crystal; space group; case; method; remark; result; experiment
ZnCdGaSc3O8; R3m; -; PBEsol; -; "Hill shear modulus 61.08 GPa; VRH-averaged elastic modulus E 162.4 GPa; C11 262.2 GPa; C12 123.2 GPa; C13 102.8 GPa"; -
CdZn3O4; Pm; -1.5% biaxial strain in the (001) plane; r2SCAN; doubtful: it includes the strain energy of another functional's geometry; ΔE vs. the undeformed cell -3.967 meV/atom; -
W2Mo2SSe7; P3m1; -; GFN1-xTB (tight binding); -; computed band gap 0.61 eV; -
ZrPtSe4; P2/m; at 6 GPa; PBE+D3(BJ); -; mean atomic volume 19.8 Å^3/atom; -
wurtzite cadmium selenide; -; [0001] axis strained by +1%, remaining dimensions unchanged; PBEsol+D3(BJ); -; "ΔE vs. the undeformed cell 0.775 meV/atom; axial stress under uniaxial loading (tensile positive) 0.901 GPa"; -
TiMo; Cmmm; -; PBE; -; "density of states within about 0.2 eV of the Fermi energy 1.223 states/eV per atom; average vF 4.378 10⁵ m/s"; -
SnGe2O6; C2; -; rigid-ion Morse (force field); -; "Hill shear modulus 13.58 GPa; VRH-averaged elastic modulus E 27.85 GPa; Poisson's ratio νH in the Hill approximation 0.025; longitudinal wave velocity of the polycrystalline aggregate 2.759 km s⁻¹; transverse elastic wave velocity in the polycrystal 1.926 km s⁻¹; elastic Debye temperature θD 237.1 K"; -
delafossite-type copper tantalum nitride; -; biaxial ε∥ = -1.6%, (10-10) plane; PBE; -; mean atomic volume 12.4 Å^3/atom; unstrained CuTaN2 (R-3m): volume = 12.38 Å³/atom (293 K, diffraction)
LiCdN; P21/c; -; PBEsol; -; "mass density 5.529 g/cm3; nearest-neighbor distance averaged over all atoms 2.078 angstrom; cell parameter a 5.087 angstrom; cell parameter along the b axis 5.438 angstrom; length of lattice vector c 7.401 angstrom; conventional unit-cell parameter β 128.5 °"; -
ZrSnS2Se2; Cm; biaxial ε∥ = +1.2%, (100) plane; r2SCAN+D3(BJ); -; "ΔE vs. the undeformed cell 2.806 meV/atom; mean in-plane stress (negative in compression) 1.506 GPa"; -
Cu2SeTe; P-6m2; uniaxial strain ε = -1.6% along [0001]; LDA; without LO-TO splitting; highest-frequency Γ mode without LO–TO splitting 210 cm^-1; -
Ba2ScTaO6; Pmm2; -; MACE-MPA-0 (machine-learned potential); without LO-TO splitting; highest-frequency Γ mode without LO–TO splitting 734 cm^-1; -
Al3PAs2; Imm2; -; PBE; doubtful; conduction-band effective mass 0.33 m0; -
tetragonal strontium hafnate; I4/mcm; uniaxial strain ε = +2.25% along [100]; HSE06@PBE; -; computed band gap 5.70 eV; unstrained SrHfO3 (cubic perovskite, Pm-3m): band gap = 6.1 eV
CsPbF3 (cesium lead trifluoride); Amm2; -; HSE06@PBE; -; computed band gap 4.22 eV; -
ScAlN2; C2/m; -; PET-OMAD-S (machine-learned potential); -; mean atomic volume 11.4 Å^3/atom; -